With PBEsol, we obtain for LaSbO3 (R3m, #160) an energy of formation of -2.37 eV/atom. With HSE06, we obtain for Mo4AlSiN2 (P-6m2) (on the lattice of Ti4AlSiN2) a density of states within about 0.2 eV of the Fermi level of 0.746 states/eV per atom. Calculations on ordered Na1.5Li0.5Se (P-4m2, #115) with HSE06 yield an energy of formation of -1.20 eV/atom. With HSE06, we obtain for BaAg2SiSeS3 (Cm, #8) an energy of formation of -1.01 eV/atom. With r²SCAN, we obtain for the zirconium vanadium carbide Zr3VC4 (Cmmm, #65) a density of 6.439 g/cm³, a mean distance to the nearest neighbour of 2.250 Å, a lattice constant a of 6.483 Å, a lattice constant b of 9.133 Å, a lattice constant c of 3.247 Å and a mean distance from the V site to its 6 nearest neighbours of 2.218 Å. With HSE06, we obtain for Sr3CuAg2As3 (R32) (at 6 GPa) a calculated band gap of 0.00 eV. With LDA, we obtain for Ag8CuNi (Cmmm) a calculated band gap of 0.00 eV. With PBEsol+U, we obtain for wurtzite zinc oxide (remark: without LO-TO splitting) a top optical phonon of 556 cm-1. In experiments on ZnO (P63mc), the highest zone-centre phonon is 551.7 cm⁻¹ (single crystal, 10 K, inelastic neutron scattering). Calculations on the calcium scandium gallium oxide Ca4ScGa5O13 (I-4, #82) with PBEsol yield an energy of formation of -2.47 eV/atom. Calculations on the strontium tantalum niobium oxide Sr2TaNbO7 (Cm, #8) with r²SCAN yield a volume of 17.8 Å³/atom. Calculations on ordered Si2.5Ge1.5C (R3m, #160) (pressurized to 4 GPa) with r²SCAN (remark: without LO-TO splitting) yield a top optical phonon of 759 cm-1. With HSE06, we obtain for intermetallic SrScZn4 (Pmmm, #47) an energy of formation of -0.21 eV/atom.